First-principles data

We ran r2SCAN+SOC on InIr2Ta (I4/mmm, tetragonal) and found that its volume is 16 Å³ per atom.

We ran GGA-PBEsol on Cs2Pb2Se4Sr (C2/m, monoclinic) and found that its volume is 35 Å³ per atom.

When F4LaLu3S4 (Imm2, orthorhombic) is calculated with r²SCAN, the volume is 17 Å³ per atom.

We ran r2SCAN-L on IrLaScSr2 (P4/mmm, tetragonal) and found that its volume is 38 Å³ per atom.

We ran GGA-PBEsol on WMoSi2C4 (P3m1) and found that its volume is 11 Å³ per atom.

We ran MACE-MPA-0 (machine-learned potential) on Ge2Ni6Si (P-6, hexagonal) and found that its volume is 12 Å³ per atom.

When Fr2ZnF5 (P4/mmm) (+1% uniaxial strain along [110]) is calculated with HSE, the volume is 23 Å³ per atom.

We ran PET-MAD-S 1.6 (machine-learned potential) on Ir2MoTi3 (Cmmm, orthorhombic) and found that its volume is 15 Å³ per atom.

We ran HSE on AlAs3Ga3N (Cm, monoclinic) and found that its volume is 19 Å³ per atom.

We ran GGA-PBEsol on Al2As6BGa3 (P3m1, trigonal) (+1.6% biaxial strain in the (0001) plane) and found that its volume is 22 Å³ per atom.

We ran HSE on Al3As4N2Sb3 (P3m1, trigonal) and found that its volume is 22 Å³ per atom.

When HfMoS4 (C2/c, monoclinic) is calculated with r2SCAN+rVV10, the volume is 20 Å³ per atom.

We ran GGA-PBEsol on Be2STe (I-42d) (+1.2% biaxial strain in the (001) plane) and found that its volume is 18 Å³ per atom.

We ran LDA on BaInMgSn2 (I-4m2, tetragonal) and found that its volume is 29 Å³ per atom.

We ran SevenNet-l3i5 (machine-learned potential) on AuCaSnZn2 (I4mm, tetragonal) and found that its volume is 22 Å³ per atom.

When AgCuInY (Imm2, orthorhombic) is calculated with r2SCAN+D3(BJ)-ATM+SOC, the volume is 19 Å³ per atom.

We ran r2SCAN+SOC on AlC4Hf2Ta (Pmmm, orthorhombic) and found that its volume is 12 Å³ per atom.

We ran SCAN+rVV10 on germanium diselenide (C222, orthorhombic) and found that its volume is 26 Å³ per atom.

We ran LDA on Al2CaSiSn (P3m1, trigonal) and found that its volume is 22 Å³ per atom.

We ran HSE on CaLiPb (I4/mmm, tetragonal) and found that its volume is 27 Å³ per atom. Experiment gives CaLiPb (P-6m2) a volume of 25.73 Å³/atom (293 K, diffraction).

We ran r2SCAN+D3(BJ) on BeCdSSe (Pmc21, orthorhombic) and found that its volume is 20 Å³ per atom.

We ran vdW-DF-cx on H6MnNa3 (R-3, rhombohedral) and found that its volume is 11 Å³ per atom.

We ran HSE on HfNSc (P-6m2, hexagonal) and found that its volume is 15 Å³ per atom.

We ran PET-MAD-S 1.6 (machine-learned potential) on HgSe2Ti (R3m, rhombohedral) and found that its volume is 25 Å³ per atom.

When ordered TcAs1.5P2.5 (P1, triclinic) is calculated with HISS, the volume is 17 Å³ per atom.

When GeSi2 (P-3m1, trigonal) is calculated with GFN1-xTB (tight binding), the volume is 23 Å³ per atom.

We ran GGA-PBEsol on BiO6SbSr (P312, trigonal) (-1.5% uniaxial strain along [11-20]) and found that its volume is 15 Å³ per atom.

When CoMnS2 (P-4m2, tetragonal) is calculated with rev-vdW-DF2, the volume is 16 Å³ per atom.

When HgMg6O7 (I4/mmm, tetragonal) is calculated with SevenNet-0 (machine-learned potential), the volume is 11 Å³ per atom.

We ran HSE on La2Mg2NSb2 (I4/mmm, tetragonal) and found that its volume is 24 Å³ per atom.

When tantalum monoxide (Fm-3m, cubic) is calculated with TM, the volume is 11 Å³ per atom. Measurements on TaO (Fm-3m) find a volume of 10.81 Å³/atom (diffraction).

When Cr3V2 (I4/mmm, tetragonal) (-0.5% biaxial strain in the (110) plane) is calculated with MACE-MPA-0 (machine-learned potential), the volume is 12 Å³ per atom.